First-principles data

* Cs2Mg2Si2O7 (P-31m): r2SCAN meta-GGA (remark: without LO-TO splitting) highest Γ-point phonon frequency 862 cm^-1
* ScSeH (P-6m2, No. 187): PET-OMat-S (machine-learned potential) (remark: without LO-TO splitting) highest Γ-point phonon frequency 1017 cm^-1
* gallium aluminum nitride Ga₂Al₃N₅ (Imm2, No. 44), at a pressure of 10 GPa: r2SCAN meta-GGA (remark: without LO-TO splitting) highest Γ-point phonon frequency 828 cm^-1
* yttrium lutetium aluminum oxide Y₂LuAlO₆ (R-3, No. 148): DFT (PBEsol) (remark: without LO-TO splitting) highest Γ-point phonon frequency 680 cm^-1
* α-PbO2-type GeO2 (Pbcn), +1.8% shear strain between [001] and [010]: rigid-ion Morse (force field) (remark: without LO-TO splitting) highest Γ-point phonon frequency 939 cm^-1 [observed: unstrained GeO2 (rutile-type, P42/mnm): highest zone-centre phonon = 873 cm⁻¹ (300 K, micro-Raman spectroscopy)]
* strontium lanthanum tantalum oxide Sr₂LaTaO₆ (R-3, No. 148): r2SCAN meta-GGA (remark: without LO-TO splitting) highest Γ-point phonon frequency 777 cm^-1
* Mo2Ru (I4/mmm): r2SCAN meta-GGA (remark: without LO-TO splitting) highest Γ-point phonon frequency 265 cm^-1
* strontium telluride Sr₄Te₃ (R-3m, No. 166), uniaxial [11-20] strain of -2%: DFT (PBEsol) (remark: without LO-TO splitting) highest Γ-point phonon frequency 151 cm^-1
* intermetallic SrLaPd₆Au₄ (Immm, No. 71): DFT (PBEsol) (remark: without LO-TO splitting) highest Γ-point phonon frequency 240 cm^-1
* zincblende CdSe (F-43m, No. 216): DFT (PBEsol) (remark: without LO-TO splitting) highest Γ-point phonon frequency 167 cm^-1 [observed: zone-centre TO phonon = 169 cm⁻¹ (zincblende, 300 K)]
* intermetallic Nb₅Pd (Cmmm, No. 65): r2SCAN meta-GGA (remark: without LO-TO splitting) highest Γ-point phonon frequency 237 cm^-1
* CdPb2S3 (Immm), -0.8% biaxial strain in the (001) plane: r2SCAN meta-GGA (remark: without LO-TO splitting) highest Γ-point phonon frequency 236 cm^-1
* Hf₂PtSe₃STe₂ (Cm, No. 8), ε_biax = +1% in the (001) plane: r2SCAN+D3(BJ) (remark: without LO-TO splitting) highest Γ-point phonon frequency 351 cm^-1
* Mg2Zr2Hg (I4/mmm): PET-OMat-S (machine-learned potential) (remark: without LO-TO splitting) highest Γ-point phonon frequency 249 cm^-1
* CaHOF (R3m, No. 160), ε_biax = +1.6% in the (0001) plane: HSE06 hybrid DFT (remark: without LO-TO splitting) highest Γ-point phonon frequency 3721 cm^-1
* MnAlGe (I4mm): HSE06 hybrid DFT (remark: without LO-TO splitting) highest Γ-point phonon frequency 426 cm^-1